We ran r²SCAN on K2NaBi [P63/mmc] (-1% biaxial strain in the (0001) plane) and found that its volume is 38.9 Å³ per atom.
When CaIrNiP$_{2}$ [No. 119] is calculated with OFR2, the volume is 15.0 Å³ per atom.
We ran PET-OMAD-S (machine-learned potential) on Bi2Pd [I4/mmm] and found that its volume is 24.0 Å³ per atom. As measured, Bi2Pd (I4/mmm) has a volume of 24.46 Å³/atom (diffraction).
We ran r²SCAN on Ca$_{3}$CdO$_{4}$ [No. 47] (-1.5% equibiaxial strain in (001)) and found that its volume is 13.3 Å³ per atom.
When Sr2LuBiO6 [Fm-3m] is calculated with r²SCAN, the volume is 14.9 Å³ per atom.
We ran SCAN on half-Heusler LiZnAs [No. 216] and found that its volume is 17.0 Å³ per atom.
When Sn$_{4}$PbGeSi$_{2}$ [No. 82] is calculated with GAM, the volume is 32.2 Å³ per atom.
When BaMg$_{2}$Cu [No. 160] is calculated with r²SCAN, the volume is 29.6 Å³ per atom.
We ran revPBE0 on KScMnCl$_{6}$ [No. 149] and found that its volume is 30.5 Å³ per atom.
We ran optPBE-vdW on Ra$_{3}$SrO$_{4}$ [No. 65] and found that its volume is 22.4 Å³ per atom.
We ran r²SCAN on CaFe2O4-type SrY$_{2}$O$_{4}$ and found that its volume is 14.6 Å³ per atom. In experiments on it, the volume is 14.58 Å³/atom (diffraction).
When Pb$_{2}$ZnSSe$_{2}$ [No. 164] is calculated with TM, the volume is 24.2 Å³ per atom.
When Cu$_{2}$ZrP$_{2}$ [No. 164] is calculated with LDA, the volume is 14.7 Å³ per atom.
We ran PET-OMAD-S (machine-learned potential) on Sc$_{6}$PtAl$_{2}$ [No. 189] and found that its volume is 21.0 Å³ per atom.
We ran HSE06 on Ba$_{2}$LaNbO$_{6}$ [No. 87] (uniaxial strain ε = +0.8% along [100]) and found that its volume is 16.1 Å³ per atom. Experimentally, unstrained Ba2LaNbO6 (C2/m) has a volume of 16.10 Å³/atom (diffraction).
When RbK3Na2As2 [P3m1] (-1% uniaxial strain along [11-20]) is calculated with HSE06, the volume is 33.5 Å³ per atom.
When CdI2-type SiS$_{2}$ [No. 164] is calculated with PBEsol+D3(BJ), the volume is 16.9 Å³ per atom. In experiments on SiS2 (I-42d), the volume is 21.34 Å³/atom (diffraction).
When Ni$_{2}$HfGe$_{2}$ [No. 139] is calculated with PBEsol, the volume is 14.3 Å³ per atom.
When LaTe$_{2}$ [No. 14] is calculated with PBEsol, the volume is 30.8 Å³ per atom. Experimentally, LaTe2 (P4/nmm) has a volume of 31.74 Å³/atom (diffraction).
We ran r²SCAN on W$_{2}$P [No. 140] and found that its volume is 14.1 Å³ per atom.
When SrHfO$_{3}$ [No. 148] is calculated with PBEsol, the volume is 14.6 Å³ per atom.
We ran PET-OMat-S+D3(BJ) (machine-learned potential) on Ba$_{2}$HfPdO$_{6}$ [No. 225] and found that its volume is 13.7 Å³ per atom.
We ran PET-OMAD-S (machine-learned potential) on TaAsO$_{5}$ [No. 129] (uniaxial strain ε = -2.4% along [110]) and found that its volume is 12.8 Å³ per atom.
When FeGaSi [No. 216] is calculated with rSCAN (remark: doubtful: a missing or small moment may come from starting with too little spin, or none), the volume is 13.9 Å³ per atom.